DFT results

GGA-PBEsol gives CdMgO3Zn in Cm (ε_[001] = +2%, uniaxial) a strain energy of 0.666 meV per atom and a uniaxial stress (+ tensile, − compressive) of 0.944 GPa.

Experimentally, unstrained AgMg (Pm-3m) has a band gap of 0 eV (metallic, no gap). PBE+SOC predicts that B2 AgMg (ε = +3% along [110], all other strain components zero) has a theoretical band gap E_g of 0.0 eV.

GGA-PBEsol predicts that As2GaIn3P2 in Cm ((001) biaxial strain, ε = +4.5%) has a longest P–neighbour distance in the first coordination sphere of 2.621 Å and a strain perpendicular to the (001) plane of -3.887 %.

AM05 gives TiNb2MoN4 in P-3m1 (-0.5% biaxial strain in the (0001) plane) a theoretical band gap E_g of 0.0 eV.

When Si0.75Ge0.25 (diamond-type random alloy, Fd-3m) is measured, the highest zone-centre phonon is 502 cm⁻¹ (film, 300 K, Raman scattering). DFT-LDA gives GeSi3 in P3m1 (-1% biaxial strain in the (10-10) plane) (remark: without LO-TO splitting) a maximum zone-center phonon frequency (no LO-TO splitting) of 509 cm⁻¹.

GW (G0W0 from PBE) gives AlAs2Ga in P3m1 a theoretical band gap E_g of 1.1 eV.

MACE-MPA-0 (machine-learned potential) predicts that EuGa6Na in P4/mmm has a single-crystal elastic constant C44 of 26.22 GPa, a Poisson's ratio (Voigt–Reuss–Hill average) of 0.259, a longitudinal sound velocity v_l (polycrystalline) of 3.362 km/s, a polycrystalline shear wave velocity of 1.916 km/s and a Debye temperature from elastic wave velocities of 231.5 K.

GGA-PBE predicts that 3C-CSi (remark: doubtful: it includes the strain energy of another functional's geometry) has an energy per atom referenced to the R3m structure of 0.52 meV per atom.

GGA-PBEsol gives O3S3Y4 in P2/m a volume per atom of 18 Å^3/atom.

GFN1-xTB (tight binding) gives SiGe in P3m1 (+3.6% uniaxial strain along [11-20]) a volume per atom of 23 Å^3/atom.

PET-OMat-S (machine-learned potential) gives NbO8Ta2Ti in Imm2 a G_H of 92.45 GPa and a Hill-averaged Young's modulus of 243.3 GPa.

GGA-PBEsol gives Co2HfSi2 in I4/mmm a cell parameter a of 3.698 Å, a unit-cell parameter c of 9.554 Å, a density of 8.959 g/cm^3, an average nearest-neighbor distance of 2.349 Å, a minimum distance from Hf to its nearest neighbors of 2.860 Å and a longest Hf–neighbour distance in the first coordination sphere of 3.021 Å.

GGA-PBEsol predicts that AsGaInN in Pm has a density of states N(E) averaged over approximately E_F ± 0.2 eV of 0.108 states/eV per atom.

GGA-PBEsol gives MnNb3Se6 in P6322 a density of 6.848 g/cm^3, an average nearest-neighbor distance of 2.551 Å, a cell parameter a of 5.985 Å, a unit-cell parameter c of 12.63 Å and an avg. NN distance at the Mn site (6 neighbors) of 2.537 Å.

GGA-PBE gives Ag3AsCa3P2 in P-6 a theoretical band gap E_g of 0.0 eV.

DFT-LDA gives Al4P3As in Amm2 (on the lattice of Ga4P3As) a CBM effective mass of 0.29 mₑ.

Experiment gives LiMnO2 (Pmmn) an ordered moment of 3.69 μB (for Mn, at 11 K, by neutron diffraction, on a powder). HSE gives LiMnO2 in P-1 (-4.5% biaxial strain in (001), no Poisson relaxation) a largest on-site spin moment of 3.662 Bohr magnetons.

GGA-PBEsol gives Co2OTe in P3m1 a theoretical band gap E_g of 0.0 eV.

GGA-PBEsol gives SSe2TeZn4 in Pm ((010) biaxial strain, ε = -1.5%) a hole effective mass m_h* harmonically averaged over directions of 0.239 mₑ, a strain energy of 4.321 meV per atom and a mean in-plane stress σ_∥ (positive = tensile) of -1.825 GPa.

r²SCAN gives NiSb3 in Im-3 (lattice parameters set to RhSb3 values) (remark: without LO-TO splitting) a maximum zone-center phonon frequency (no LO-TO splitting) of 199 cm⁻¹.

r²SCAN gives CaZnAsF in P-6m2 (at 6 GPa) a volume per atom of 22 Å^3/atom.

GGA-PBE gives NbO4W in Cmmm (at 2 GPa) a volume per atom of 12 Å^3/atom.

PET-OMat-S (machine-learned potential) predicts that VNbO4 in Cmmm (-1% biaxial strain in the (100) plane) has a volume per atom of 11 Å^3/atom.

GW (G0W0 from PBE) predicts that MgZnNBr in R3m has a theoretical minimum vertical band gap of 2.259 eV.